Compound	Space group	Case	experiment	Functional	Remark	Result
ZrPt6Ag	P4/mmm	+1.2% biaxial strain in the (001) plane	-	r²SCAN	-	strain component in the direction normal to (001) -1.494 %
VPt3Se6Te2	P3m1	-	-	LDA	doubtful: the cells may differ in a second way, such as a distortion that only some of them made, so their differences needn't come from the stated change	electronic DOS in a window of about ±0.4 eV centered on the Fermi energy 0.464 states/eV per atom
Ba3ZrTi2O9	Pmm2, No. 25	-	-	HSE	-	calculated bandgap energy 3.61 eV
Ga2B3N5	Cm, No. 8	(010) in-plane biaxial strain of +1.5%, no out-of-plane cell relaxation	-	r²SCAN	doubtful	directionally averaged hole effective mass (harmonic mean) 0.632 m_0
ordered Mg0.5Cd0.5Te	P-4m2, No. 115	-	-	HSE	-	bulk modulus B 38 GPa
tetragonal Cu3AsS4	-	at p = 1.5 GPa	Cu3AsS4 (Pmn21) at ambient pressure: volume 18.37 Å³/atom (diffraction)	r²SCAN	-	V/N 17.8 Å³/atom
Pt6Cu3AlIn2	C2/m, No. 12	-	-	GGA-PBEsol	-	electronic DOS in a window of about ±0.4 eV centered on the Fermi energy 0.254 states/eV per atom; isotropic shear modulus μ (Hill approximation) 70.64 GPa; Young's modulus E in the Hill approximation 190.0 GPa; Voigt-Reuss-Hill Poisson ratio ν_VRH 0.345; polycrystalline longitudinal sound velocity 4.421 km s⁻¹; transverse elastic wave velocity in the polycrystal 2.151 km s⁻¹
orthorhombic AgCNS	-	-	-	GGA-PBEsol	-	directionally averaged hole effective mass (harmonic mean) 0.772 m_0; median energy of optical excitations 5.920 eV
TiCoNi2	P4/mmm, No. 123	-	-	GGA-PBEsol	-	magnetic moment per atom 0.18 μB/atom
AsInS2	R3m, No. 160	-	-	r²SCAN	-	formation energy per atom -0.17 eV/atom
TiAgCo2	P4/mmm, No. 123	-	-	GGA-PBEsol	-	bulk modulus B 194 GPa
Ir8Ni	I4/mmm, No. 139	+1% (110) biaxial strain	-	r²SCAN	-	optical reflectivity at a wavelength of 589 nm 75.80 %; refractive index at 589 nm 2.927; k at 589 nm 5.740; refractive index at 193 nm 0.902; k at 193 nm 1.997
Pt7Ge	Fm-3m, No. 225	+2% [110] uniaxial strain	-	LAK	-	calculated bandgap energy 0.00 eV
CaCu4As2	P42/mnm, No. 136	-	-	GGA-PBEsol	-	V/N 15.1 Å³/atom
TiPt3Zn2	P4/mmm	-	-	PBEsol+DMFT	-	maximum PM-phase persistent d-shell moment 0.287 Bohr magnetons; instantaneous d-shell moment (maximum over sites) 1.617 Bohr magnetons; quasiparticle mass enhancement 1/Z 1.179
Xe	P63/mmc	at 6 GPa	-	PBEsol+D3(BJ)	-	directionally averaged hole effective mass (harmonic mean) 0.717 m_0
4Ha-TaSe2	-	applied [1-100]–[0001] shear of +3.6%	-	r2SCAN+D3(BJ)	-	electronic DOS in a window of about ±0.4 eV centered on the Fermi energy 0.637 states/eV per atom
Pb2Cr3As2O2	I-4m2, No. 119	-3% (001) biaxial strain	-	r²SCAN	doubtful: it relaxed to a cell whose proportions differ from the given one's by over 8%	magnetic moment per atom 0.40 μB/atom
CdHgSe2	R-3m	-	-	vdW-DF-C09	-	electronic DOS in a window of about ±0.4 eV centered on the Fermi energy 0.382 states/eV per atom
Y6In3O2	I4/mmm, No. 139	+1.6% (001) biaxial strain	-	HISS	-	electronic DOS in a window of about ±0.4 eV centered on the Fermi energy 0.332 states/eV per atom; strain energy Es 3.759 meV per atom; mean in-plane stress σ∥ (positive = tensile) 1.850 GPa
La6InPb2	P-62m, No. 189	-	-	PET-OMat-S (machine-learned potential)	-	bulk modulus B 37 GPa
Mo3S2Se4	Cm, No. 8	+1.5% (001) biaxial strain	-	r2SCAN+D3(BJ)	-	strain energy Es 3.043 meV per atom; mean in-plane stress σ∥ (positive = tensile) 1.769 GPa
L12 Fe3Ga	Pm-3m	spins up-up-down	-	PBEsol+SOC	-	calculated bandgap energy 0.00 eV
TiMo7	Cmmm, No. 65	(100) in-plane biaxial strain of -3%, no out-of-plane cell relaxation	-	GGA-PBEsol	-	electronic DOS in a window of about ±0.2 eV centered on the Fermi energy 0.655 states/eV per atom; strain energy Es 57.15 meV per atom; mean in-plane stress σ∥ (positive = tensile) -20.57 GPa